optB88-vdW gives TeSe (space group P4/mmm) a formation energy of 0.1 eV per atom. PBE predicts that ZnCd<sub>2</sub>Te<sub>3</sub> (space group P3m1) has a formation energy of -0.4 eV per atom. SevenNet-l3i5 (machine-learned potential) predicts that AuCu2Sn3 (space group C2/m) has a formation energy of -0.1 eV per atom. PET-OMat-S (machine-learned potential) gives CrAlCdS<sub>4</sub> (space group Imma) a formation energy of -0.8 eV per atom. PBE predicts that Al<sub>9</sub>Ta<sub>2</sub>Ti (space group C2/m) (remark: doubtful: it includes the strain energy of another functional's geometry) has a formation energy of -0.3 eV per atom. PBE+D3(BJ) predicts that Pt<sub>2</sub>SnSe<sub>6</sub> (space group R-3) has a formation energy of -0.4 eV per atom. LDA gives zincblende indium(III) antimonide a formation energy of -0.1 eV per atom. As measured, InSb (F-43m) has a formation enthalpy of -7.44 kcal/mol (298 K). SevenNet-l3i5 (machine-learned potential) gives AuCsIBr<sub>2</sub> (space group Fmmm) (remark: doubtful) a formation energy of -0.9 eV per atom. r2SCAN predicts that BiRuO3 (space group R3c) (remark: doubtful: it includes the strain energy of another functional's geometry) has a formation energy of -1.1 eV per atom. PBEsol predicts that NbTiC<sub>2</sub> (space group R-3m) has a formation energy of -0.8 eV per atom. AM05 predicts that ZrHf<sub>3</sub>O<sub>8</sub> (space group P1) (remark: doubtful: it includes the strain energy of another functional's geometry) has a formation energy of -3.5 eV per atom. LDA predicts that Ba2Sc4HfZrO12 (space group Pm) (remark: doubtful: it includes the strain energy of another functional's geometry) has a formation energy of -3.8 eV per atom. PBEsol gives Ge2BiSbTeSe4 (space group Cm) a formation energy of -0.2 eV per atom. LDA predicts that Al<sub>2</sub>GaIn<sub>2</sub>Sb<sub>5</sub> (space group Imm2) (remark: doubtful: it includes the strain energy of another functional's geometry) has a formation energy of -0.1 eV per atom. PBE predicts that Zn<sub>4</sub>CdMgO<sub>6</sub> (space group Cm) has a formation energy of -1.5 eV per atom. r2SCAN+rVV10 predicts that Si<sub>7</sub>C<sub>6</sub>Ge (space group Cm) (remark: doubtful: it includes the strain energy of another functional's geometry) has a formation energy of -0.1 eV per atom. PBEsol predicts that AlRu<sub>2</sub>Ta (space group P4/mmm) has a formation energy of -0.6 eV per atom. r2SCAN predicts that titanium diantimonide (space group I4/mcm) (remark: doubtful: it includes the strain energy of another functional's geometry) has a formation energy of -0.4 eV per atom. PBEsol gives Ru<sub>2</sub>CoHf<sub>3</sub>B<sub>3</sub> (space group Amm2) a formation energy of -0.8 eV per atom. PBE predicts that VNbO<sub>5</sub> (space group Cm) (remark: doubtful: it includes the strain energy of another functional's geometry) has a formation energy of -2.4 eV per atom. MACE-MPA-0+D3(BJ) (machine-learned potential) gives Al3PAs2 (space group P3m1) a formation energy of -0.5 eV per atom. LDA predicts that Ge<sub>4</sub>S<sub>2</sub>SeTe (space group Pm) has a formation energy of -0.2 eV per atom. PBE+D3(BJ) predicts that Bi2InSbTe6 (space group Pm) has a formation energy of -0.2 eV per atom. PET-OMat-S+D3(BJ) (machine-learned potential) gives a sheet of BiSb3Se2Te4 (space group Cm) (1 layer) a formation energy of -0.2 eV per atom. r2SCAN predicts that InNi<sub>2</sub>ZrCd (space group Cmmm) has a formation energy of -0.2 eV per atom. PBE predicts that Ni<sub>2</sub>Pt<sub>4</sub>Si<sub>3</sub> (space group Amm2) has a formation energy of -0.6 eV per atom. r2SCAN+rVV10 gives orthorhombic PtSi (space group Pnma) (remark: doubtful: it includes the strain energy of another functional's geometry) a formation energy of -0.7 eV per atom. In experiments on it, the formation enthalpy is -120 kJ/mol (298.15 K). WC predicts that AlGa<sub>3</sub>O<sub>6</sub> (space group Cm) (remark: doubtful: it includes the strain energy of another functional's geometry) has a formation energy of -2.1 eV per atom. SevenNet-l3i5 (machine-learned potential) predicts that GeCN<sub>2</sub>O (space group Cc) has a formation energy of -0.2 eV per atom. SevenNet-0 (machine-learned potential) predicts that V3Mn (space group Cmmm) (remark: doubtful: it relaxed to a cell whose proportions differ from the given one's by over 8%) has a formation energy of -0.1 eV per atom. PBE predicts that Pt2Mo-type VNi2 (space group Immm) has a formation energy of -0.2 eV per atom. LDA gives rocksalt hafnium monocarbide (space group Fm-3m) a formation energy of -1.0 eV per atom. In experiments on HfC (Fm-3m), the formation enthalpy is -230.1 kJ/mol (298 K).